DFT results

We ran RPBE on alpha′-Ag₃In and found that its D(E) averaged from about 0.2 eV below to about 0.2 eV above E_F is 0.316 states/eV per atom and its average Fermi velocity is 12.01 10⁵ m/s.

As measured, unstrained Pd (Fm-3m) has a plasma energy of 6.5 eV (crystalline, Drude range up to 0.16 eV, damping 0.16 eV, optical) and a plasma energy of 5.46 eV (Drude fit by eye to infrared optical constants). We ran r²SCAN on Pd (-3% biaxial strain in the (001) plane, other dimensions held) and found that its D(E) averaged from about 0.2 eV below to about 0.2 eV above E_F is 1.899 states/eV per atom, its average Fermi velocity is 3.150 10⁵ m/s, its Drude plasma energy ħω_p averaged over directions is 7.820 eV, its basal-plane Drude plasma energy ħω_p is 7.832 eV, its ħω_p,c is 7.797 eV and its direction-averaged ρλ is 4.059 10⁻¹⁶ Ω m².

We ran GGA-PBE on CsCl-type ZrRu (+1.5% biaxial strain in the (001) plane) and found that its D(E) averaged from about 0.2 eV below to about 0.2 eV above E_F is 0.317 states/eV per atom, its Drude plasma energy ħω_p averaged over directions is 4.563 eV, its basal-plane Drude plasma energy ħω_p is 4.534 eV, its ħω_p,c is 4.621 eV, its direction-averaged ρλ is 17.64 10⁻¹⁶ Ω m² and its in-plane ρ_0 × λ (⊥ c) is 17.73 10⁻¹⁶ Ω m².

When AuBiIn in F-43m is calculated with LDA, the D(E) averaged from about 0.2 eV below to about 0.2 eV above E_F is 0.585 states/eV per atom and the average Fermi velocity is 8.160 10⁵ m/s.

We ran revPBE on rock-salt TaC in Fm-3m and found that its D(E) averaged from about 0.2 eV below to about 0.2 eV above E_F is 0.312 states/eV per atom and its average Fermi velocity is 9.640 10⁵ m/s.

We ran LDA on LaI₂ in Fm3̄m, cubic and found that its D(E) averaged from about 0.2 eV below to about 0.2 eV above E_F is 1.708 states/eV per atom and its average Fermi velocity is 1.745 10⁵ m/s.

When AlB2-type ScB₂ (at 6 GPa) is calculated with GGA-PBEsol, the D(E) averaged from about 0.2 eV below to about 0.2 eV above E_F is 0.301 states/eV per atom, the average Fermi velocity is 6.141 10⁵ m/s, the Drude plasma energy ħω_p averaged over directions is 5.752 eV, the basal-plane Drude plasma energy ħω_p is 5.894 eV, the ħω_p,c is 5.459 eV and the direction-averaged ρλ is 9.492 10⁻¹⁶ Ω m².

When Ag (Fm-3m) is measured, the shear modulus is 30.3 GPa (293 K, isotropic aggregate), the Young's modulus is 82.7 GPa (293 K, isotropic aggregate), the C11 is 124 GPa (single crystal, 300 K) and the C12 is 91.5 GPa (single crystal, 293 K, ultrasonic). We ran r²SCAN on Ag in Fm-3m and found that its D(E) averaged from about 0.2 eV below to about 0.2 eV above E_F is 0.257 states/eV per atom, its average Fermi velocity is 14.73 10⁵ m/s, its G_H is 29.56 GPa, its polycrystalline Young's modulus (Hill) is 80.95 GPa, its second-order elastic constant C11 is 124.2 GPa and its second-order elastic constant C12 is 92.91 GPa.

We ran LDA on Au in Fm-3m and found that its D(E) averaged from about 0.2 eV below to about 0.2 eV above E_F is 0.285 states/eV per atom and its average Fermi velocity is 13.33 10⁵ m/s.

When MAX-phase Ti₂CGe (-0.75% uniaxial strain along [0001]) is calculated with GGA-PBEsol, the D(E) averaged from about 0.2 eV below to about 0.2 eV above E_F is 0.391 states/eV per atom, the elastic strain energy is 0.619 meV per atom and the tension-positive uniaxial stress is -1.951 GPa.

When tetragonal BaNi2As2 in I4/mmm is calculated with optB86b-vdW, the D(E) averaged from about 0.2 eV below to about 0.2 eV above E_F is 0.758 states/eV per atom.

When LuNiC₂ in Amm2, orthorhombic (on the lattice of LaNiC2) is calculated with r²SCAN, the D(E) averaged from about 0.2 eV below to about 0.2 eV above E_F is 0.255 states/eV per atom, the average Fermi velocity is 4.731 10⁵ m/s, the Drude plasma energy ħω_p averaged over directions is 3.473 eV and the direction-averaged ρλ is 20.57 10⁻¹⁶ Ω m².

When B2 MgY in Pm-3m (+2.4% uniaxial strain along [110]) is calculated with GGA-PBE, the D(E) averaged from about 0.2 eV below to about 0.2 eV above E_F is 1.234 states/eV per atom and the average Fermi velocity is 2.875 10⁵ m/s.

We ran GGA-PBE on Cu (at 3 GPa) and found that its D(E) averaged from about 0.2 eV below to about 0.2 eV above E_F is 0.302 states/eV per atom and its average Fermi velocity is 10.92 10⁵ m/s.

We ran LDA (VWN) on beta1-NiZn and found that its D(E) averaged from about 0.2 eV below to about 0.2 eV above E_F is 0.292 states/eV per atom and its average Fermi velocity is 7.623 10⁵ m/s.

We ran PW91 on Ti2Cd in I4/mmm (-0.8% biaxial strain in the (001) plane) and found that its D(E) averaged from about 0.2 eV below to about 0.2 eV above E_F is 0.615 states/eV per atom and its average Fermi velocity is 2.992 10⁵ m/s.

We ran r²SCAN on TaSi2C3 in P3m1 and found that its D(E) averaged from about 0.2 eV below to about 0.2 eV above E_F is 0.341 states/eV per atom, its Drude plasma energy ħω_p averaged over directions is 2.678 eV, its basal-plane Drude plasma energy ħω_p is 2.603 eV, its ħω_p,c is 2.822 eV, its direction-averaged ρλ is 21.43 10⁻¹⁶ Ω m² and its in-plane ρ_0 × λ (⊥ c) is 25.36 10⁻¹⁶ Ω m².

When L10 AuCu in P4/mmm (+0.5% biaxial strain in the (001) plane) is calculated with RPBE, the D(E) averaged from about 0.2 eV below to about 0.2 eV above E_F is 0.264 states/eV per atom and the average Fermi velocity is 13.43 10⁵ m/s.

Experiment gives Na (Im-3m) a shear modulus of 2.53 GPa. Experiment gives Na (bcc, Im-3m) a Young's modulus of 6.8 GPa (298 K). When hexagonal close-packed Na is calculated with LDA, the D(E) averaged from about 0.2 eV below to about 0.2 eV above E_F is 0.439 states/eV per atom, the average Fermi velocity is 10.91 10⁵ m/s, the G_H is 3.32 GPa, the polycrystalline Young's modulus (Hill) is 8.89 GPa, the second-order elastic constant C11 is 14.58 GPa and the second-order elastic constant C12 is 8.97 GPa.

When ZrN (Fm-3m) is measured, the plasma energy is 7.66 eV (film, 295 K, Drude-Lorentz fit to published optical spectra). When cubic ZrN is calculated with optB88-vdW, the D(E) averaged from about 0.2 eV below to about 0.2 eV above E_F is 0.342 states/eV per atom, the average Fermi velocity is 9.978 10⁵ m/s, the Drude plasma energy ħω_p averaged over directions is 8.658 eV and the direction-averaged ρλ is 6.716 10⁻¹⁶ Ω m².

We ran GGA-PBEsol on half-Heusler MgPtSb and found that its D(E) averaged from about 0.2 eV below to about 0.2 eV above E_F is 0.413 states/eV per atom, its average Fermi velocity is 8.052 10⁵ m/s, its G_H is 38.72 GPa, its polycrystalline Young's modulus (Hill) is 103.1 GPa, its second-order elastic constant C11 is 147.1 GPa and its second-order elastic constant C12 is 78.77 GPa.

We ran GGA-PBE on A15 Mo₃Ir (on the lattice of Nb3Ir) (remark: doubtful) and found that its D(E) averaged from about 0.2 eV below to about 0.2 eV above E_F is 1.231 states/eV per atom.

When sudburyite (PdSb) is calculated with GGA-PBE, the D(E) averaged from about 0.2 eV below to about 0.2 eV above E_F is 0.476 states/eV per atom and the average Fermi velocity is 7.596 10⁵ m/s.

When NbSiAs in P4/nmm (-1.2% biaxial strain in the (001) plane) is calculated with GGA-PBEsol, the D(E) averaged from about 0.2 eV below to about 0.2 eV above E_F is 0.191 states/eV per atom, the Drude plasma energy ħω_p averaged over directions is 2.101 eV, the basal-plane Drude plasma energy ħω_p is 2.215 eV, the ħω_p,c is 1.853 eV, the direction-averaged ρλ is 48.59 10⁻¹⁶ Ω m² and the in-plane ρ_0 × λ (⊥ c) is 42.61 10⁻¹⁶ Ω m².

When MoB in P6̄m2, hexagonal (on the lattice of MoC) is calculated with r²SCAN, the D(E) averaged from about 0.2 eV below to about 0.2 eV above E_F is 0.778 states/eV per atom, the average Fermi velocity is 4.849 10⁵ m/s, the Drude plasma energy ħω_p averaged over directions is 7.512 eV, the basal-plane Drude plasma energy ħω_p is 6.869 eV, the ħω_p,c is 8.655 eV and the direction-averaged ρλ is 5.011 10⁻¹⁶ Ω m².

Measurements on unstrained In (I4/mmm) find a plasma energy of 10.9 eV (unrestricted Drude plus two-Lorentz fit). When In in I4/mmm (+2.4% uniaxial strain along [100]) is calculated with r²SCAN, the D(E) averaged from about 0.2 eV below to about 0.2 eV above E_F is 0.430 states/eV per atom, the average Fermi velocity is 15.58 10⁵ m/s, the Drude plasma energy ħω_p averaged over directions is 10.91 eV and the direction-averaged ρλ is 6.946 10⁻¹⁶ Ω m².

When hexagonal ReB₂ (+1% uniaxial strain along [0001]) is calculated with WC, the D(E) averaged from about 0.2 eV below to about 0.2 eV above E_F is 0.219 states/eV per atom.

We ran GGA-PBEsol on B2 ScRu (-0.5% biaxial strain in the (001) plane) and found that its D(E) averaged from about 0.2 eV below to about 0.2 eV above E_F is 0.887 states/eV per atom, its average Fermi velocity is 5.351 10⁵ m/s, its Drude plasma energy ħω_p averaged over directions is 7.545 eV, its basal-plane Drude plasma energy ħω_p is 7.546 eV, its ħω_p,c is 7.545 eV and its direction-averaged ρλ is 6.299 10⁻¹⁶ Ω m².

We ran LDA on HfTa₂C₃ in I4/mmm, tetragonal and found that its D(E) averaged from about 0.2 eV below to about 0.2 eV above E_F is 0.281 states/eV per atom.

We ran GGA-PBEsol on cubic ReO3 in Pm-3m (-2% biaxial strain in the (111) plane) (remark: doubtful) and found that its D(E) averaged from about 0.2 eV below to about 0.2 eV above E_F is 0.211 states/eV per atom.

When 1T-NbTe2 in P-3m1 is calculated with GGA-PBEsol, the D(E) averaged from about 0.2 eV below to about 0.2 eV above E_F is 0.655 states/eV per atom, the G_H is 30.00 GPa, the polycrystalline Young's modulus (Hill) is 72.23 GPa, the second-order elastic constant C11 is 121.5 GPa, the second-order elastic constant C12 is 26.41 GPa and the second-order elastic constant C13 is 20.98 GPa.

When CaZn5 in P6/mmm is calculated with GGA-PBEsol, the D(E) averaged from about 0.2 eV below to about 0.2 eV above E_F is 0.352 states/eV per atom, the G_H is 46.98 GPa, the polycrystalline Young's modulus (Hill) is 116.0 GPa, the second-order elastic constant C11 is 119.8 GPa, the second-order elastic constant C12 is 45.38 GPa and the second-order elastic constant C13 is 39.25 GPa.